First-principles data

Calculations on LiMg2Ni2Sb2 (space group P-4m2) with DFT-r2SCAN yield an atomic volume of 16.6 A^3/atom. With a fit to the RPA's screening (on r2SCAN's bands), we obtain for ordered Rb<sub>0.5</sub>Na<sub>0.5</sub>I (space group R-3m) an inverse screening length of 1.12 Å⁻¹. Calculations on LuRhSn (space group P-62m) (element: Sn) with a learned potential, harmonic, on a structure that the potential relaxed and DFT didn't yield a lowest zone-center optical phonon frequency (MLIP, imaginary shown as negative) of 80 cm⁻¹, a ML-potential frequency of the top Gamma-point phonon excluding the LO shift of 191 cm⁻¹, a lowest cell-doubling zone-boundary phonon frequency (MLIP, imaginary modes shown as negative) of -46 cm⁻¹, a most negative phonon frequency (MLIP, 0 if no imaginary modes) of -46 cm⁻¹ and a maximum phonon frequency (machine-learning potential) of 208 cm⁻¹. Calculations on IrI4F2 (space group C2/m) (no spin) with rev-vdW-DF2 yield an atomic volume of 26.6 A^3/atom. Calculations on orthorhombic perovskite strontium hafnium oxide (space group Pnma) with GW (G0W0 from r2SCAN) yield a theoretical energy gap of 6.52 eV. Measurements on SrHfO3 (Pnma) find a band gap of 6.1 eV (film, spectroscopic ellipsometry). With r2SCAN+rVV10, we obtain for matlockite-type calcium hydride bromide a mean valence-band hole mass parallel to the layers of 2.73 m_0. With r2SCAN+rVV10, we obtain for Zn<sub>2</sub>GeSiAs<sub>4</sub> (space group P222<sub>1</sub>) a D<sub>calc</sub> of 5.07 g cm⁻³, a formation energy with respect to competing phases of 1 meV/atom and an E<sub>coh</sub> of 3.30 eV/atom. Calculations on Ti<sub>2</sub>IrGa (space group Fm-3m) with DFT-PBE yield an enthalpy of formation of -0.53 eV/atom.